Zr4CoCu (Cmmm) | LDA | cell volume per atom 17.5 Å³ per atom
Mn<sub>3</sub>SnGe<sub>2</sub> (P6/mmm, #191) | SevenNet-l3i5 (machine-learned potential) | cell volume per atom 16.3 Å³ per atom
Hg2SiS4 (I-42m) | LDA | cell volume per atom 23.1 Å³ per atom
LaAuAl (C2/m) | MACE-MPA-0 (machine-learned potential) | cell volume per atom 25.2 Å³ per atom
Ga<sub>3</sub>Al<sub>2</sub>AsSb<sub>4</sub> (R3m, #160), -0.8% uniaxial strain parallel to [0001] | GGA-PBEsol | cell volume per atom 27.5 Å³ per atom
BaP3 (P21/c) | PET-MAD-S 1.6 (machine-learned potential) | cell volume per atom 25.4 Å³ per atom
BeAg2TiSe4 (I-4) | HISS+SOC | cell volume per atom 23.3 Å³ per atom
Mg<sub>2</sub>BeBN<sub>3</sub> (P6<sub>3</sub>/mmc, #194) | rSCAN | cell volume per atom 10.7 Å³ per atom
NiHf (P21/m) | AM05 | cell volume per atom 15.6 Å³ per atom
In<sub>4</sub>AlP<sub>3</sub>Sb<sub>2</sub> (Imm2, #44), under 8 GPa | GGA-PBEsol | cell volume per atom 24.9 Å³ per atom
RuGe<sub>2</sub> (I4/mcm, #140) | r²SCAN | cell volume per atom 15.5 Å³ per atom
Au<sub>2</sub>Ga<sub>2</sub>SeTe<sub>3</sub> (C2, #5) | r²SCAN | cell volume per atom 28.7 Å³ per atom
Cd<sub>3</sub>Mg<sub>3</sub>S<sub>4</sub>Se<sub>2</sub> (P3m1, #156) | N12-SX | cell volume per atom 25.1 Å³ per atom
ZrZn<sub>2</sub>Ge (I4/mmm, #139) | r²SCAN | cell volume per atom 17.3 Å³ per atom
Cs<sub>2</sub>AgAuTe<sub>2</sub> (Amm2, #38) | MS-B86bl | cell volume per atom 38.6 Å³ per atom
InGa<sub>2</sub>B<sub>2</sub>Sb<sub>5</sub> (R3m, #160), under 1.5 GPa | r²SCAN | cell volume per atom 25.0 Å³ per atom
Mg<sub>2</sub>ZnO<sub>3</sub> (P-6m2, #187) | SCAN+rVV10 | cell volume per atom 11.0 Å³ per atom
In<sub>4</sub>PbGe<sub>3</sub>Te<sub>4</sub> (Cm, #8) | r²SCAN+rVV10 | cell volume per atom 32.7 Å³ per atom
ordered Sn<sub>0.25</sub>Si<sub>0.75</sub> (R3m, #160) | r²SCAN | cell volume per atom 23.5 Å³ per atom
Zr2TiNb6 (Fmmm), at 3 GPa | PET-MAD-S 1.6 (machine-learned potential) | cell volume per atom 18.7 Å³ per atom
Cs<sub>2</sub>H<sub>2</sub>FCl<sub>3</sub> (Fmm2, #42) | r²SCAN | cell volume per atom 28.1 Å³ per atom
InAl<sub>3</sub>AsSb<sub>3</sub> (Cm, #8), under 2 GPa | HSE06 | cell volume per atom 27.9 Å³ per atom
ZnLaLuSiO<sub>6</sub> (R3, #146) | optB86b-vdW | cell volume per atom 11.0 Å³ per atom
rhombohedral scandium fluoride (R-3c, #167) | PET-MAD-S 1.6 (machine-learned potential) | cell volume per atom 16.3 Å³ per atom; vs lab value: ScF3 (Pm-3m): volume 16.15 Å³/atom (300 K, diffraction)